Computed values

LDA run on Co5CuAl4 in P4/mmm, pressure: 10 GPa finished: net magnetization = 0.00 μ_B/atom
EV93 run on Fe2BC in P-6m2, lattice fixed to that of Ru2BC finished: net magnetization = 0.44 μ_B/atom
r²SCAN run on Zr4VO3N2 in R-3m finished: net magnetization = 0.23 μ_B/atom
HSE06 run on Fe6Al2SnPb3 in Imm2, at 9 GPa finished: net magnetization = 1.27 μ_B/atom
rVV10 run on MnNb2S4Se2 in P3m1, FM state finished: net magnetization = 0.36 μ_B/atom
BLYP run on MoSe2 in Pa-3 finished: net magnetization = 0.59 μ_B/atom
optB86b-vdW run on FeN in I4/mmm finished: net magnetization = 0.00 μ_B/atom
PBEsol run on MnNiGe in P63/mmc, 90° spin-spiral state finished: net magnetization = 0.00 μ_B/atom
TASK run on Mn3FeB3C in Pm, under biaxial strain of +2.4% in the (001) plane finished: net magnetization = 1.21 μ_B/atom
LDA run on HoCo3B2 in P6/mmm finished: net magnetization = 0.68 μ_B/atom; vs experiment: saturation moment per atom 1.627 μB (magnetization at 4.2 K up to 7 T)
PBEsol run on Pt3Ni5 in P4/mmm finished: net magnetization = 0.54 μ_B/atom
r²SCAN run on FeIr4 in C2/m, under biaxial strain of -1% in the (001) plane finished: net magnetization = 0.00 μ_B/atom
HSE06 run on FeNi7B4 in Cmm2, shear strain of +1.5% between the [001] and [010] directions finished: net magnetization = 0.39 μ_B/atom
PBEsol run on Mn2Fe4CoNi5 in Pmm2, [010] axis strained uniaxially by -1% finished: net magnetization = 1.23 μ_B/atom
r²SCAN run on C14H24N2NiO15P4 in C2/c, +2% (001) biaxial strain, out-of-plane dimension fixed finished: net magnetization = 0.03 μ_B/atom
r2SCAN+rVV10 run on FeBi2F8 in C2/m finished: net magnetization = 0.36 μ_B/atom